First-principles data

PBEsol predicts that tetragonal Rb2CaMgSb2 (space group #115) has an E_form of -0.70 eV atom⁻¹.
PBEsol+SOC predicts that rhombohedral MgCrH6 (space group #148) has a total magnetic moment per atom of 0.26 μB/atom.
MGGAC gives β-CuCNS (space group #186) (+1.8% shear strain between [0001] and [1-100]) a calculated band gap of 2.35 eV. Measurements on unstrained CuCNS (P63mc) find a band gap of 3.6 eV.
PBEsol gives trigonal BaAlAs2O8 (space group #164) an E_form of -1.89 eV atom⁻¹.
r²SCAN gives hexagonal Zr3Rh2NiGa3 (space group #189) a D(E) averaged from about 0.2 eV below to about 0.2 eV above EF of 0.511 states/eV per atom.
rMS-RPBEl predicts that VAgGa2 (space group P4/mmm) has a D(E) averaged from about 0.2 eV below to about 0.2 eV above EF of 0.441 states/eV per atom.
r²SCAN gives monoclinic Y2Co2RhSi (space group #12) an E_form of -0.52 eV atom⁻¹.
LDA gives monoclinic AlB2N3 (space group #8) (at 2.5 GPa) a calculated band gap of 2.63 eV.
r2SCAN+D4 predicts that monoclinic Mg2ZnO3 (space group #9) has an average high-frequency dielectric constant of 3.213 and a long-wavelength index of refraction (isotropic average) of 1.793.
HSE06 gives Tl2HSBr (space group P21/m) a calculated minimum vertical band gap of 2.512 eV.
mBJ predicts that rhombohedral In2Al3N5 (space group #166) has a calculated minimum vertical band gap of 3.330 eV.
PBEsol predicts that CsMg4As3 (space group P4/mmm) has an electron effective mass of 0.34 m₀.
HSE06 predicts that tetragonal Ca2PtAu (space group #123) has a Fermi velocity averaged over the Fermi surface of 8.151 10⁵ m/s, a VRH shear modulus G of 25.32 GPa, an E_VRH of 66.39 GPa, an elastic stiffness coefficient c11 of 86.54 GPa, an elastic stiffness coefficient c12 of 47.48 GPa and an elastic stiffness coefficient c13 of 44.05 GPa.
HSE06 predicts that hexagonal LiGeN (space group #186) has a V/N of 12.0 Å³ per atom.
r²SCAN predicts that monoclinic InAlBSb3 (space group #8) (remark: without LO-TO splitting) has a highest optical phonon frequency at Γ of 536 cm⁻¹.
PBEsol gives orthorhombic NiGe2 (space group #58) a D(E) averaged from about 0.4 eV below to about 0.4 eV above EF of 0.385 states/eV per atom, a VRH shear modulus G of 58.73 GPa, an E_VRH of 152.1 GPa, a maximum phonon frequency at Γ (simulation cell) of 278.5 cm⁻¹, a Poisson's ratio (Voigt–Reuss–Hill average) of 0.295 and a longitudinal sound velocity vl (polycrystalline) of 5.193 km s⁻¹.